Simulation summary

ZrMoS4 in Pmma, orthorhombic, sheet, 1-layer slab by r2SCAN+rVV10 => electron affinity 6.30 eV
SnGeSe4, sheet by MS2 => electron affinity 5.45 eV
ZnO in P42/mnm, (100) surface, 11.0 Å film by PBEsol+D3(BJ) => electron affinity 4.60 eV [measured: ZnO (P63mc): electron affinity = 4.2 eV (approximate)]
indium(I) bromide (InBr) in Cmcm, orthorhombic, sheet, thickness of 2 layers by PBE0@PBE => electron affinity 2.48 eV
β-silicon nitride, (0001) surface, 4.3 Å thick layer by RPBE => electron affinity 4.32 eV [measured: Si3N4 (amorphous): electron affinity = 2 eV]
WSeTe in P63mc, hexagonal, sheet, thickness of 2 layers by PBE+D3(BJ) (remark: doubtful) => electron affinity 3.18 eV
HgZnSe2 in R3m, rhombohedral, (11-20) surface, 6.2 Å thick layer by DFT (LDA) => electron affinity 4.36 eV
wurtzite gallium(III) phosphide, (10-10) surface, 13.4 Å thick layer by revPBE+D3 => electron affinity 3.65 eV [measured: GaP (zincblende, F-43m): electron affinity = 3.8 eV (298 K)]
HfZr2Se6 in R-3, rhombohedral, sheet, thickness of 4 layers by PBE+D3(BJ) => electron affinity 5.23 eV
zinc tin antimonide (ZnSnSb2), (110) film, thickness ~9 Å, As replacing the outermost Sb atoms by DFT (PBE) => electron affinity 4.36 eV
GaAlAs2 in P3m1, trigonal, (11-20) surface, 8.0 Å thick layer by DFT (PBEsol) => electron affinity 3.98 eV
rocksalt lead(II) selenide in Fm-3m, cubic, (110) surface, 13.2 Å thick layer by DFT (LDA) => electron affinity 4.11 eV [measured: PbSe (Fm-3m): electron affinity = 4.2 eV]
In2AlGaSe4, sheet by DFT (PBE) (remark: doubtful) => electron affinity 4.30 eV
AlGaN2 in P3m1, trigonal, (11-20) surface, 9.4 Å thick layer by DFT (PBEsol) => electron affinity 3.54 eV
rocksalt strontium telluride, (110) surface, 7.1 Å thick layer by DFT (PBE) => electron affinity 2.82 eV [measured: SrTe (Fm-3m): electron affinity = 2.4 eV (temperature dependence of conductivity and thermionic emission)]
SiC in Pmma, (100) surface, 9.0 Å film by r2SCAN+rVV10 => electron affinity 4.15 eV [measured: SiC (6H, P63mc): electron affinity = 3.45 eV]